First-principles data

[HISS+SOC] PtRhNiAl3 (P4mm), -2.4% uniaxial strain along [110]: theoretical band gap = 0.00 eV
[PBEsol] monoclinic Sr4ZnCdO6 (C2/m, #12), 6 GPa: volume per atom = 14.5 A^3/atom
[TASK] monoclinic LaY2Co4Ga2 (C2/m, #12): spin polarisation in the vicinity of the Fermi level = -33.14 %, maximum spin magnetic moment on a single atom = 1.639 Bohr magnetons
[PBEsol] hexagonal Ti3IrCu2Al3 (P-62m, #189), 12 GPa: N(E) within ~0.2 eV of E_F = 0.777 states/eV per atom
[r²SCAN+rVV10] monoclinic VHfS2Se2 (C2/m, #12): N(E) within ~0.2 eV of E_F = 0.328 states/eV per atom, spin polarisation in the vicinity of the Fermi level = 74.16 %, maximum spin magnetic moment on a single atom = 1.371 Bohr magnetons
[PBEsol0] orthorhombic Pb4SSeTe2 (Imma, #74), [010]–[001] shear strain: +4.5%: theoretical band gap = 1.25 eV
[HSE06] tetragonal Rb3OsS4 (I4/mmm, #139): magnetic moment = 0.12 μB per atom
[r2SCAN] trigonal Nb4IrRhAl6 (P-3m1, #164): volume per atom = 15.4 A^3/atom
[PET-MAD-S 1.6 (machine-learned potential)] monoclinic SrLaGa8 (C2/m, #12), +0.5% (001) biaxial strain: volume per atom = 20.5 A^3/atom
[PBEsol] orthorhombic Mg2Au2Ga (Immm, #71): E_f = -0.45 eV/atom
[GFN1-xTB (tight binding)] rhombohedral niobium disulphide (R-3m, #166): volume per atom = 16.1 A^3/atom
[PBEsol] monoclinic Li2CrF4 (C2/m, #12): E_f = -2.52 eV/atom
[HISS] triclinic BaAu2SnTe3Se (P1, #1): electron effective mass m* = 0.35 m_0
[SevenNet-0+D3(BJ) (machine-learned potential)] orthorhombic carbon dioxide (Pbcn, #60), 8 GPa (remark: without LO-TO splitting): highest optical phonon frequency at Γ = 2488 cm^-1 [expt.: CO2 (alpha-CO2 (cubic), Pa-3): highest zone-centre phonon = 2344 cm⁻¹ (film, 65 K, infrared transmission spectroscopy)]
[r2SCAN] rhombohedral Pt4Cu3 (R3, #146): cell length a = 7.138 Å, unit-cell parameter c = 6.604 Å, crystal density = 16.60 g/cm^3, average nearest-neighbour interatomic distance = 2.667 Å, d_min(Cu–first shell) = 2.651 Å, distance from Cu to its farthest first-shell neighbor = 2.718 Å
[vdW-DF3-opt2] C7H7ClN2O (P-1): theoretical minimum vertical band gap = 2.628 eV
[BEEF-vdW] orthorhombic In3GaP3As (Amm2, #38): E_f = -0.23 eV/atom
[r²SCAN+D3(BJ)] orthorhombic CH3Cl3Sn (Pnma, #62), [001]–[010] shear strain: +3.6%: theoretical band gap = 4.28 eV
[HSE06] orthorhombic WNb2Pt (Amm2, #38) (remark: doubtful: it includes the strain energy of another functional's geometry): E_f = -0.22 eV/atom
[SevenNet-0 (machine-learned potential)] monoclinic Ba3HfZr2As6 (C2/m, #12): E_f = -1.08 eV/atom
[r2SCAN] rhombohedral Y4As3 (R-3m, #166), 4 GPa: volume per atom = 25.3 A^3/atom
[rVV10] chlorothiazide form I (C7H6ClN3O4S2), (001) biaxial strain, ε_∥ = +1.5%, ε_⊥ = 0 (remark: doubtful): reciprocal of the direction-averaged inverse hole effective mass = 5.946 m_0
[r2SCAN] monoclinic ordered MnSi0.5Ge0.5 (P21, #4): polycrystalline longitudinal sound velocity = 6.138 km/s, S-wave velocity of the polycrystalline material = 3.635 km/s, θ_D from elastic constants = 514.4 K
[PBEsol] CaBeSbH (P3m1): θ_D from elastic constants = 408.7 K
[M11-L] HfTaGe (P4/nmm), at 2.5 GPa: N(E) within ~0.2 eV of E_F = 0.351 states/eV per atom
[HSE06] triclinic Ag2SnGeSi2P6 (P1, #1), ordered P1 structure with 50% unlike-atom pairs (remark: doubtful: it includes the strain energy of another functional's geometry): ΔE relative to the P1 ordered structure (71% unlike pairs) = -1.791 meV/atom
[HLE16] cubic CaTiIrGa (F-43m, #216) (remark: doubtful): electron effective mass m* = 1.41 m_0
[rev-vdW-DF2] monoclinic arsenic(III) selenide (C2/m, #12): theoretical band gap = 0.52 eV [expt.: As2Se3 (phase not stated): optical gap = 1.78 eV (single crystal, 298 K, photon energy where absorption coefficient is 100 cm-1)]
[B1WC] rhombohedral In6MoO12 (R-3, #148): theoretical band gap = 3.50 eV
[HSE06] orthorhombic Ga2BAs3 (Cmc21, #36): theoretical band gap = 1.07 eV
[SevenNet-l3i5 (machine-learned potential)] trigonal BeCd5O6 (P3m1, #156) (remark: without LO-TO splitting): highest optical phonon frequency at Γ = 912 cm^-1
[PBEsol] ZrW2TaC4 (C2/m) (remark: doubtful: the cell's symmetry or starting geometry may have kept it from a lower structure): E_f = -0.37 eV/atom